{"formula": "monoclinic Ga2Al3P2As3", "sg": "Cm, No. 8", "xc": "PBEsol", "volume [Å³ per atom]": 21.8}
{"formula": "trigonal Al6SbP2As3", "sg": "P31m, No. 157", "xc": "PET-MAD-S 1.6 (machine-learned potential)", "volume [Å³ per atom]": 23.1}
{"formula": "tetragonal Pb2ZrTiO6", "sg": "I4mm, No. 107", "xc": "LAK", "volume [Å³ per atom]": 14.1}
{"formula": "GaAlO3", "sg": "R32", "xc": "MACE-MPA-0 (machine-learned potential)", "volume [Å³ per atom]": 9.3}
{"formula": "hexagonal CaZn3Cu2", "sg": "P6/mmm, No. 191", "xc": "PET-MAD-S 1.6 (machine-learned potential)", "volume [Å³ per atom]": 16.0}
{"formula": "monoclinic YScF6", "sg": "C2, No. 5", "xc": "r²SCAN", "volume [Å³ per atom]": 18.5}
{"formula": "zinc-blende HgSe", "measured": "volume = 28.07 Å³/atom (diffraction)", "xc": "r²SCAN", "volume [Å³ per atom]": 29.7}
{"formula": "monoclinic Cd2Mg5Hg3S8TeSe", "sg": "Pm, No. 6", "xc": "PBEsol", "volume [Å³ per atom]": 25.1}
{"formula": "monoclinic ordered In0.6Ga0.4As", "sg": "Cm, No. 8", "xc": "r²SCAN", "volume [Å³ per atom]": 26.2}
{"formula": "orthorhombic ordered W0.5Mo0.5S2", "sg": "Pmmn, No. 59", "xc": "r2SCAN+D3(BJ)", "volume [Å³ per atom]": 17.9}
{"formula": "monoclinic WMoS2Te2", "sg": "Cm, No. 8", "xc": "PBE+D3(BJ)", "volume [Å³ per atom]": 20.4}
{"formula": "trigonal Na2PtC2", "sg": "P-3m1, No. 164", "xc": "PET-OMat-S (machine-learned potential)", "volume [Å³ per atom]": 18.7}
{"formula": "β-Si3N4", "sg": "P6_3/m, No. 176", "measured": "volume = 10.39 Å³/atom (150 K, diffraction)", "xc": "r2SCAN+D3(BJ)", "volume [Å³ per atom]": 10.3}
{"formula": "Pb2TiSnO6", "sg": "P4mm", "xc": "PBEsol", "volume [Å³ per atom]": 13.0}
{"formula": "NaLaHfSnO6", "sg": "I-4", "xc": "r²SCAN", "volume [Å³ per atom]": 13.0}
{"formula": "cubic ordered LiMg0.75Hg0.25", "sg": "Im-3m, No. 229", "xc": "PBE", "volume [Å³ per atom]": 19.3}
{"formula": "orthorhombic TiSiO4", "sg": "Cmmm, No. 65", "xc": "MACE-MPA-0 (machine-learned potential)", "volume [Å³ per atom]": 9.3}
{"formula": "Ga5Al3N3SbAs4", "sg": "P3m1", "xc": "SevenNet-0 (machine-learned potential)", "volume [Å³ per atom]": 19.4}
{"formula": "orthorhombic Cd2ZnSeTe2", "sg": "Imm2, No. 44", "xc": "Stillinger-Weber (force field)", "volume [Å³ per atom]": 29.9}
{"formula": "orthorhombic CdHgZnTe3", "sg": "Imm2, No. 44", "xc": "Stillinger-Weber (force field)", "volume [Å³ per atom]": 31.9}
{"formula": "Zr2Si2SO7", "sg": "Cm", "xc": "PBE", "volume [Å³ per atom]": 12.7}
{"formula": "bcc Ag", "measured": "Ag (Fm-3m): volume = 17.05 Å³/atom (293 K, diffraction)", "xc": "rSCAN", "volume [Å³ per atom]": 17.4}
{"formula": "cubic Mo3Re", "sg": "Pm-3n, No. 223", "xc": "PBEsol", "volume [Å³ per atom]": 15.3}
{"formula": "orthorhombic Ga3AsP2", "sg": "Cmc2_1, No. 36", "xc": "PET-OMat-S (machine-learned potential)", "volume [Å³ per atom]": 21.8}